AgInP2Se6 (P-31c): theory against experiment

Lattice constant c
- calculated, HSE06+D3: 13.69 Å
- calculated, r²SCAN+D3(BJ): 13.39 Å
- lab: 13.322 Å (295 K, powder X-ray diffraction)
- lab: 13.33 Å (powder, X-ray diffraction)

Lattice constant a
- calculated, HSE06+D3: 6.5 Å
- calculated, r²SCAN+D3(BJ): 6.489 Å
- lab: 6.483 Å (powder, X-ray diffraction)
- lab: 6.473 Å (295 K, powder X-ray diffraction)

Volume
- calculated, PBE: 28.31 Å³/atom
- calculated, HSE06+D3: 25.04 Å³/atom
- calculated, r²SCAN+rVV10: 24.48 Å³/atom
- calculated, r²SCAN+D3(BJ): 24.42 Å³/atom
- calculated, r2SCAN: 25.83 Å³/atom
- calculated, rVV10: 25.24 Å³/atom
- lab: 24.26 Å³/atom (diffraction)